DFT results

Within MACE-MPA-0 (machine-learned potential), Al₄P₃As in #115 (-1% isotropic strain within the (001) plane) (remark: without LO-TO splitting) is found to have an ω_max(Γ) of 459 cm^-1.
intermetallic NbMoPd in #129 (-2% isotropic strain within the (001) plane) was studied in CHGNet 0.3.0 (machine-learned potential) (remark: without LO-TO splitting), where its ω_max(Γ) equals 167 cm^-1.
Within r2SCAN meta-GGA, Sc₄S₂TeSeH₄ in #12 (remark: without LO-TO splitting) is found to have an ω_max(Γ) of 1175 cm^-1.
Within r2SCAN meta-GGA, Ta2Ti2GeSi in P4mm (remark: without LO-TO splitting) is found to have an ω_max(Γ) of 420 cm^-1.
Within MACE-MPA-0 (machine-learned potential), La4Mg3Ga in R-3m (-1.5% uniaxial strain along [1-100]) (remark: without LO-TO splitting) is found to have an ω_max(Γ) of 201 cm^-1.
PbZrO3 in P21/m was studied in DFT (PBEsol) (remark: without LO-TO splitting), where its ω_max(Γ) equals 640 cm^-1.
Within rVV10, CdSbBr in #11 (using the CdSbI cell parameters) (remark: doubtful: differences from other cells or methods may come from unequal k-meshes, smearings or other settings; without LO-TO splitting) is found to have an ω_max(Γ) of 170 cm^-1.
Within r2SCAN+D4, delafossite CuAlO₂ in #166 (+1.6% [112̄0] uniaxial strain, lateral dimensions fixed) (remark: without LO-TO splitting) is found to have an ω_max(Γ) of 771 cm^-1. Experiment gives unstrained CuAlO2 (rhombohedral delafossite, R-3m) a highest zone-centre phonon of 767.2 cm⁻¹ (Raman spectroscopy).
intermetallic NbAuAg in #67 was studied in r2SCAN meta-GGA (remark: without LO-TO splitting), where its ω_max(Γ) equals 244 cm^-1.
Within rVV10, the zirconium tantalum tin selenide ZrTaSnSe₆ in #156 (remark: without LO-TO splitting) is found to have an ω_max(Γ) of 253 cm^-1.
Within HISS, the hafnium titanium vanadium nitride HfTiVN₃ in #156 (remark: without LO-TO splitting) is found to have an ω_max(Γ) of 667 cm^-1.
YV2Ga2 in I4/mmm (at 5 GPa) was studied in HISS (remark: without LO-TO splitting), where its ω_max(Γ) equals 294 cm^-1.